DFT results

With r2SCAN+rVV10, we obtain for ordered In0.5Ga0.5As (F-43m) a cell volume per atom of 25.4 Å^3/atom.
With r²SCAN, we obtain for Zr3Ge (P4_2/n) a cell volume per atom of 21.1 Å^3/atom.
Calculations on BiV3O9 (C222_1) with r²SCAN yield a cell volume per atom of 15.3 Å^3/atom.
With r2SCAN+rVV10, we obtain for Sr2Cd2As2S (R-3m) a cell volume per atom of 26.0 Å^3/atom.
Calculations on Al12C5S8 (I-4) with r2SCAN+rVV10 yield a cell volume per atom of 16.1 Å^3/atom.
Calculations on MgNiAl6V6O24(AsO4)2 (R3) with r2SCAN+rVV10 yield a cell volume per atom of 11.7 Å^3/atom.
With r²SCAN, we obtain for KVF6 (Ia-3) a cell volume per atom of 15.3 Å^3/atom.
Calculations on RhCdIn (Fddd) with r²SCAN yield a cell volume per atom of 19.7 Å^3/atom.
Calculations on LaPSe4 (P2_1/m) with HSE06+D3 yield a cell volume per atom of 26.8 Å^3/atom.
With r²SCAN, we obtain for InZr2S3 (P-6m2) a cell volume per atom of 20.7 Å^3/atom.
Calculations on YCo3Ni2 (P6/mmm) with r²SCAN yield a cell volume per atom of 13.6 Å^3/atom.
With r2SCAN+rVV10, we obtain for Al8As6S3 (Cmc2_1) a cell volume per atom of 22.8 Å^3/atom.
With optB86b-vdW, we obtain for GeSe (Cc) a cell volume per atom of 23.9 Å^3/atom. Experiment gives GeSe (Pnma) a volume of 22.91 Å³/atom (diffraction).
With r2SCAN+rVV10, we obtain for RbCuTe (P4/nmm) a cell volume per atom of 28.6 Å^3/atom.
With r²SCAN, we obtain for Al5Mo7N14 (Cmcm) a cell volume per atom of 9.6 Å^3/atom.
Calculations on YAsS (Cmce) with r²SCAN yield a cell volume per atom of 20.8 Å^3/atom.